DFT results

[PET-MAD-S 1.6 (machine-learned potential)] SnCdSe₂ (R3̄m, #166): volume per atom = 25.1 Å³ per atom
[rSCAN] W₄Mo₃ (Fmm2, #42), uniaxial strain ∥ [010]: -1%: volume per atom = 15.8 Å³ per atom
[MACE-MPA-0 (machine-learned potential)] Hf₃GeO₈ (Pmm2, #25): volume per atom = 11.1 Å³ per atom
[r²SCAN] zinc-blende HgSe (F4̄3m, #216), (111)-plane biaxial strain: +1.2%: volume per atom = 29.9 Å³ per atom [measured: unstrained HgSe (F-43m): volume = 27.98 Å³/atom (diffraction)]
[PBEsol] rutile WO₂ (P4₂/mnm, #136): volume per atom = 11.0 Å³ per atom [measured: WO2 (P21/c): volume = 11.09 Å³/atom (diffraction)]
[PBE+D3] ordered AgI₀.₅Br₀.₅ (P4/nmm, #129): volume per atom = 26.3 Å³ per atom
[rev-vdW-DF2] ordered W₀.₇₅Mo₀.₂₅S₂ (P6̄m2, #187): volume per atom = 18.0 Å³ per atom
[PBEsol] NaInB₂C₂ (P3̄m1, #164): volume per atom = 10.8 Å³ per atom
[PBEsol] InVC₂ (P6₃mc, #186): volume per atom = 13.7 Å³ per atom
[PET-OMat-S (machine-learned potential)] β-cristobalite SiO₂ (Fd3̄m, #227), under an applied pressure of 4.5 GPa: volume per atom = 16.8 Å³ per atom [measured: SiO2 (Fd-3m) at ambient pressure: volume = 15.04 Å³/atom (diffraction)]
[MACE-MPA-0 (machine-learned potential)] Ni4N (Pm-3m), +0.5% biaxial strain in the (110) plane: volume per atom = 10.1 Å³ per atom
[r²SCAN] Si₁₁C (Pm, #6): volume per atom = 18.3 Å³ per atom